First-principles data

1. RuCoNbTi (Imma, orthorhombic): MACE-MPA-0 (machine-learned potential) volume 14.7 A^3/atom
2. α-cristobalite GeO₂: DFT-PBE volume 15.8 A^3/atom; vs experiment: GeO2 (P42/mnm): volume 9.26 Å³/atom (diffraction)
3. NbSiC₂ (R3m, rhombohedral): DFT-PBEsol volume 12.1 A^3/atom
4. B3 AlP: DFT-r2SCAN volume 20.5 A^3/atom
5. ordered Sn₀.₇₅Si₀.₂₅S₂ (C2, monoclinic): DFT-PBE volume 28.0 A^3/atom
6. ordered Cd₀.₇₅Zn₀.₂₅S₀.₅Te₀.₅ (Cmm2, orthorhombic): PBE+D4 volume 28.2 A^3/atom
7. MoHfCN (P3m1, trigonal): PET-OMat-S (machine-learned potential) volume 11.2 A^3/atom
8. In₃PAs₂ (I4̄m2, tetragonal): DFT-PBEsol volume 27.3 A^3/atom